When unstrained LaFeO3 (Pnma) is measured, the volume is 12.10 Å³/atom (50 K, diffraction). SevenNet-l3i5 (machine-learned potential) gives orthorhombic LaFeO3 (lanthanum ferrite) (No. 74) (-0.8% equibiaxial strain in (001)) a V/N of 12.4 Å³/atom.
DFT-r2SCAN gives rhombohedral CaSiF6 (calcium fluorosilicate) (No. 148) a median of the energy distribution of optical transitions of 18.25 eV.
PET-OMat-S (machine-learned potential) gives monoclinic In4Se3S2 (No. 12) a V/N of 25.7 Å³/atom.
rev-vdW-DF2 predicts that trigonal Sn3S4Te2 (No. 156) has a DOS within ~0.2 eV of EF of 0.371 states/eV per atom.
TM predicts that tetragonal PtSiGe (No. 129) has a DOS within ~0.4 eV of EF of 0.343 states/eV per atom.
DFT (LDA) gives trigonal SrRh2O6 (No. 162) a net spin moment of 0.00 Bohr magnetons per atom.
BEEF-vdW gives tetragonal LaTaN2O (No. 99) a G_VRH of 37.21 GPa, a VRH-averaged elastic modulus E of 102.8 GPa, a C11 of 309.0 GPa, a C12 of 123.4 GPa and a C13 of 100.8 GPa.
mTASK gives rhombohedral Li2MgBeN2 (No. 160) a mh* (harmonic average over directions) of 0.861 m_0.
DFT-PBEsol gives tetragonal MgCdY6Al4 (No. 123) a bulk modulus of 62 GPa.
DFT (LDA) gives cubic NiRhPdGa (No. 216) a net spin moment of 0.16 Bohr magnetons per atom.
DFT (LDA) predicts that trigonal Hf3ZrSe3Te5 (No. 156) has a calculated VBM–CBM gap of 0.00 eV.
PBE0-1/3 gives Ga4Al4P5As3 (P3m1) a calculated minimum direct band gap of 3.052 eV.
SevenNet-l3i5 (machine-learned potential) gives rhombohedral KTmSe2 (No. 166) a G_VRH of 21.68 GPa, a VRH-averaged elastic modulus E of 54.53 GPa, a C11 of 73.73 GPa, a C12 of 21.68 GPa, a C13 of 21.88 GPa and a C33 of 60.35 GPa.
DFT-r2SCAN gives orthorhombic V11Mo (No. 71) (+1.5% uniaxial deformation along [010]) a V/N of 13.5 Å³/atom.
DFT-r2SCAN gives tetragonal Au2SnSb (No. 123) (-1.6% uniaxial deformation along [110]) an avg. transverse strain εT of 0.298 %.
r2SCAN+D3(BJ) predicts that trigonal ZrTeSe (No. 164) has a DOS within ~0.4 eV of EF of 0.236 states/eV per atom, a G_VRH of 20.82 GPa, a VRH-averaged elastic modulus E of 50.73 GPa, a C11 of 90.04 GPa, a C12 of 18.50 GPa and a C13 of 10.56 GPa.
DFT-PBEsol predicts that hexagonal NaInAsH (No. 186) has a heat of formation of -0.25 eV atom⁻¹.
DFT-HSE06 gives tetragonal Cu2MoTe4 (No. 121) a calculated VBM–CBM gap of 0.70 eV.
SevenNet-l3i5+D3(BJ) (machine-learned potential) gives BaSrZr2O6 (Pmm2) a lowest optical phonon frequency at Γ (imaginary shown as negative) of 47.57 cm-1.
DFT (LDA) gives trigonal CoRuAl (No. 156) (cell parameters taken from CoAgAl) a DOS within ~0.2 eV of EF of 1.044 states/eV per atom, a spin polarisation of the electronic states near the Fermi level of -31.48 % and a largest local magnetic moment (spin contribution) of 1.705 μB.
DFT-r2SCAN predicts that monoclinic C6H8As2 (No. 14) has a mh* (harmonic average over directions) of 0.424 m_0.
r2SCAN+SOC predicts that tetragonal Hf2Cu2SnSiAs2 (No. 115) has a DOS within ~0.2 eV of EF of 0.143 states/eV per atom.
PET-MAD-S 1.6 (machine-learned potential) predicts that orthorhombic Ag2PdO2 (No. 71) ((010) plane strained biaxially by +2%, remaining dimensions unchanged) (remark: without LO-TO splitting) has an ω_max(Γ) of 492 cm-1.
MACE-MPA-0 (machine-learned potential) predicts that tetragonal Ni4Cu3 (No. 139) (+0.75% equibiaxial strain in (001)) has a ΔE vs. the undeformed cell of 0.740 meV atom⁻¹ and a mean in-plane normal stress in the tension-positive convention of 1.351 GPa.
mTASK predicts that triclinic InSbS3Se (No. 1) has a calculated minimum direct band gap of 3.077 eV.
vdW-DF2 gives Ga2BNAs2 (P3m1) a heat of formation of 0.06 eV atom⁻¹.
DFT-r2SCAN predicts that IrPt4Ni3 (I4/mmm) has a C13 of 196.6 GPa, a C33 of 349.8 GPa, a C44 of 136.7 GPa, a largest local magnetic moment (spin contribution) of 0.929 μB, a Hill-averaged Poisson ratio of 0.312 and a longitudinal sound velocity vl (polycrystalline) of 4.756 km/s.
DFT-r2SCAN predicts that monoclinic TaNb10 (No. 12) (pressurized to 15 GPa) has a DOS within ~0.4 eV of EF of 1.264 states/eV per atom.
GFN1-xTB (tight binding) gives tetragonal In3Ga2P4As (No. 119) (pressurized to 1.5 GPa) a V/N of 24.2 Å³/atom.
MACE-MPA-0+D3(BJ) (machine-learned potential) gives monoclinic Cs2Cu2HfSe4 (No. 5) a transverse acoustic velocity vT in polycrystalline form of 1.533 km/s and an elastic Debye temperature θD of 167.0 K.
DFT-r2SCAN gives tetragonal Ti2Ni4SnGa (No. 123) a V/N of 13.4 Å³/atom.
DFT-r2SCAN predicts that trigonal PdNiIn2Bi (No. 156) (+0.75% equibiaxial strain in (10-10)) has a V/N of 20.8 Å³/atom.